DFT results

| Formula | Space group | System | experiment | Theory | Remark | Result |
|---|---|---|---|---|---|---|
| HfZr5Au2Ag intermetallic | No. 42 | - | - | SevenNet-0 (machine-learned potential) | - | volume 21.2 Å³ per atom |
| SnCs2I6 double perovskite | - | (111) face, 20.9 Å thick | - | PET-OMat-S (machine-learned potential) | - | surface energy per unit area 0.02 J/m^2 |
| Hf2CSi | No. 31 | Sb substituting for Si (SbSi), 1 in every 8 substituted | - | rev-vdW-DF2 | doubtful: it includes the strain energy of another functional's geometry | substitutional energy 0.20 eV |
| CoGa3 intermetallic | No. 136 | - | volume 15.33 Å³/atom (diffraction) | MACE-MPA-0 (machine-learned potential) | - | volume 15.7 Å³ per atom |
| BiSb3SeTe5 | - | neutral Sb vacancy defect (VSb) (site 2 of 3) in a sheet, 20-atom supercell | - | DFT-PBEsol | - | vertical distance between the top and bottom atoms 7.460 Å; average nearest-neighbor outward relaxation at the defect site -0.033 Å; displacement d_max of the most displaced host atom 1.456 Å |
| CdI2-type PtSe2 | - | I substituting for Se (ISe), 1 in every 18 substituted | - | r2SCAN+rVV10 | doubtful: it includes the strain energy of another functional's geometry | substitutional energy 0.74 eV |
| In2Al5 intermetallic | No. 166 | - | - | DFT-PBE | - | volume 19.8 Å³ per atom |
| CuAl3 intermetallic | No. 166 | (010) face, 5.6 Å thick | - | PET-OMat-S (machine-learned potential) | - | surface energy per unit area 0.99 J/m^2 |
| TiSiN2O | No. 9 | (010) face, 8.7 Å thick | - | DFT (LDA) | - | calculated lowest direct bandgap 1.733 eV |
| strontium aluminum silicide (SrAlSi) | No. 187 | neutral Sr vacancy defect (VSr), 24-atom host supercell, chemical potentials taken from the elemental phases | - | PET-OMat-S (machine-learned potential) | - | energy of formation 2.44 eV |
| scandium indium nitride (Sc3InN4) | No. 166 | neutral In vacancy defect (VIn), 32-atom supercell | - | DFT-PBE | doubtful | net magnetic moment of the simulation cell (spin only) 0.329 μ_B; maximum atom-resolved spin moment 0.036 μ_B |
| titanium ruthenium oxide (TiRu3O8) | No. 65 | - | - | DFT-PBEsol | - | N(E) within ~0.4 eV of E_F 0.629 states/eV per atom |
| Heusler AlFe2Cr | - | (110) face, 4.0 Å thick | - | DFT-PBEsol | doubtful | calculated E_g 0.00 eV |
| AuCuSn2 intermetallic | No. 164 | - | - | DFT-PBEsol | - | lowest zone-center optical phonon frequency (negative if imaginary) 83.92 1/cm |
| barium chromium arsenide (BaCr2As2) | No. 139 | (101) face, 11.4 Å thick | - | DFT-PBEsol | not the ground state | work function 4.09 eV |
| Hf6TaWC8 | I4/mmm | - | - | DFT-PBE | - | N(E) within ~0.4 eV of E_F 0.239 states/eV per atom |
| Ca3AsSb | Pm-3m | - | - | WC | - | volume 31.8 Å³ per atom |
| Ga6P3SbAs2 | Pm | - | - | DFT (LDA) | doubtful: it includes the strain energy of another functional's geometry | heat of formation -0.29 eV atom⁻¹ |
| WMoC | I-4m2 | (100) surface, 8.6 Å film | - | DFT-PBE | - | avg. NN distance r_NN 2.082 Å; film thickness measured between the outermost atomic centers 6.797 Å; separation of the closest pair of atoms 2.011 Å |
| GeSi2 | No. 12 | neutral H interstitial (H(i)), 36-atom supercell, Si-rich conditions | - | DFT-PBEsol | doubtful | energy of formation 1.34 eV |
| PtSn | - | (10-10) film, about 7 Å thick, with Pb for the outermost Sn | - | DFT-PBEsol | - | work function 4.01 eV |
| LaRhGe3 | Fmm2 | neutral Ge vacancy (5-fold site), under +1.2% of biaxial strain in the (110) plane (on the ordered crystal's own axes), 25-atom cell, from the pure elements | - | optB88-vdW | doubtful: it includes the strain energy of another functional's geometry | energy of formation 1.12 eV |
| tungsten molybdenum telluride (WMo3Te8) | No. 44 | neutral Te vacancy defect (VTe) (site 3 of 4), 24-atom supercell | - | SCAN | - | calculated E_gap (HOMO-LUMO) 0.199 eV |
| Be2K2AsP | No. 187 | Ge substituting for As (GeAs), 1 in every 4 substituted | - | DFT-PBEsol | - | substitutional energy 1.91 eV |